Calculated properties

Formula & Space group & System & Theory & Result & experiment \\
\hline
GaAl3Sb4 & R3m & (11-20) surface, 6.6 Å film & DFT (PBE) & E$_{surf}$ 0.5 J/m2 & - \\
alpha-tin monoxide & - & - & vdW-DF-cx & atomic volume 18 Å3/atom & volume 18.13 Å³/atom (296 K, diffraction) \\